First-principles data

crystal  space group  system  experiment  theory  remark  result
tetragonal ordered Ga0.5Al0.5N  P4/nmm  under an applied pressure of 2.5 GPa  -  SCAN  doubtful: the cell isn't fully relaxed  V/N 9 Å3/atom
orthorhombic Cd2Zn2S3Te  Amm2  under an applied pressure of 4 GPa  -  DFT-LDA  -  V/N 22 Å3/atom
trigonal CrGa2S4  P-3m1  +1.5% biaxial strain parallel to (0001)  -  r2SCAN+rVV10  doubtful  frequency of the lowest Γ-point optical mode (negative values denote imaginary frequencies) -271.8 1/cm
SrGaN  P4/nmm  -  -  HSE12s  without LO-TO splitting  highest phonon wavenumber at q = 0 (without LO–TO splitting) 738 1/cm
monoclinic scandium niobate  P21/c  -  ScNbO4 (monoclinic wolframite-type, P2/c): band gap 4.8 eV (powder, UV-vis diffuse reflectance)  HSE  -  computed bandgap energy 3.6 eV
monoclinic cesium tetrafluoroarsenate(III)  C2  -  -  GGA-PBEsol  doubtful  lattice constant a 8.311 Å
orthorhombic BaO4I2  Ccce  -  -  r2SCAN+D3(BJ)-ATM  -  harmonic average of the effective mass of holes over crystal directions 1.172 m0; highest Γ-point phonon frequency of the simulation cell 734.9 1/cm
ScNiSn  F-43m  -  -  r2SCAN+rVV10  -  density of states within about 0.2 eV of the Fermi energy 0.976 states/eV per atom; Fermi velocity averaged over the Fermi surface 3.139 10⁵ m/s; isotropically averaged Drude plasma energy 4.185 eV; direction-averaged ρλ 10.79 10⁻¹⁶ Ω m²
rhombohedral AlBP2  R3m  uniaxial [0001] strain of +2%  -  PET-OMat-S (machine-learned potential)  -  frequency of the lowest Γ-point optical mode (negative values denote imaginary frequencies) 163.3 1/cm; average lattice thermal conductivity at room temperature 59.76 W m-1 K-1; κL (⊥ c, 300 K) 57.07 W m-1 K-1; κL along the c axis at room temperature 65.13 W m-1 K-1; mean phonon thermal conductivity κph at room temperature, excluding phonon-isotope scattering 60.55 W m-1 K-1
monoclinic Sn2GeC5  Pm  -  -  PET-MAD-S 1.6 (machine-learned potential)  -  V/N 15 Å3/atom
tetragonal Rb3TlCl4  I4/mmm  ε_biax = +3% in the (100) plane, all other strains zero  -  DD-RSH-CAM  -  computed bandgap energy 6.7 eV
trigonal In2BNAs2  P3m1  -  -  GGA-PBEsol  -  density of states within about 0.2 eV of the Fermi energy 0.134 states/eV per atom; VRH shear modulus G 28.16 GPa; Hill Young's modulus EH 75.74 GPa; single-crystal elastic constant C11 114.6 GPa; single-crystal elastic constant C12 53.29 GPa; single-crystal elastic constant C13 57.02 GPa